Computed values

Q: What does MACE-MPA-0 (machine-learned potential) give for Sn3Sb4 (space group P-43m, cubic) (at 2 GPa)?
A: The volume is 33.0 A^3/atom.

Q: What does PBEsol give for Cu2BaO2 (space group I4_1/amd, tetragonal) (+3% uniaxial strain along [001], other dimensions held)?
A: The theoretical electronic band gap is 1.48 eV.

Task: estimate the MACE-MPA-0 (machine-learned potential) result for PbSnSSe (space group P2/m, monoclinic).
Answer: enthalpy of formation -0.48 eV/atom

Q: What does OFR2 give for PtMo3B4 (space group Pmmm, orthorhombic)?
A: The optical reflectivity at a wavelength of 589 nm is 61.16 %, the RI at 589 nm is 3.221, the optical constant k at λ = 589 nm is 3.918, the RI at 193 nm is 2.050 and the optical constant k at λ = 193 nm is 2.372.

Q: What does PBEsol give for ZnMgS2 (space group P1, triclinic) (P1 order)?
A: The total energy with respect to the Cm-ordered phase is 2.778 meV/atom.

Task: estimate the PBEsol result for YSbO4 (space group I4_1/amd, tetragonal).
Answer: volume 14.6 A^3/atom

Task: estimate the LDA result for AlGa2As3 (space group I-4m2, tetragonal) (remark: without LO-TO splitting).
Answer: maximum zone-center phonon frequency (no LO-TO splitting) 382 cm⁻¹

Task: estimate the PBEsol result for ReRbF6 (space group R-3m, rhombohedral).
Answer: spin polarisation of the electronic states near the Fermi level 100 % and max. atomic spin moment ms 1.526 Bohr magnetons

Task: estimate the vdW-DF2 result for PdNiInSn (space group P4mm) (-3.6% uniaxial strain along [001]).
Answer: theoretical electronic band gap 0.00 eV

Task: estimate the PBEsol result for CoRhMo2 (space group P4/mmm, tetragonal).
Answer: K0 290 GPa

Q: What does vdW-DF-C09 give for tetragonal TiBaO3 (space group P4mm, tetragonal) (-1.2% uniaxial strain along [110])?
A: The theoretical minimum vertical band gap is 2.148 eV.
As measured, unstrained TiBaO3 (tetragonal, P4mm) has a smallest direct gap of 3.05 eV (single crystal, 298 K, from k^2 extrapolation, optical absorption edge).

Task: estimate the AM05 result for chalcopyrite AlAgSe2 (space group I-42d, tetragonal) (+0.5% biaxial strain in the (001) plane).
Answer: volume 24.4 A^3/atom
Experiment gives unstrained AlAgSe2 (I-42d) a volume of 23.83 Å³/atom (diffraction).

Q: What does r2SCAN give for wurtzite-kesterite ZnAg2SiS4?
A: The harmonic average of the effective mass of holes over crystal directions is 0.907 m_e.

Q: What does SOGGA give for CdTi2I4 (space group C2/m, monoclinic) (remark: without LO-TO splitting)?
A: The maximum zone-center phonon frequency (no LO-TO splitting) is 287 cm⁻¹.

Task: estimate the HSE06+D3(BJ) result for FeTaTe2 (space group P3m1, trigonal) (spins parallel).
Answer: theoretical electronic band gap 0.00 eV

Task: estimate the rev-vdW-DF2 result for B2 BiLa.
Answer: DOS within ~0.2 eV of EF 0.969 states/eV per atom and average vF 3.388 10⁵ m/s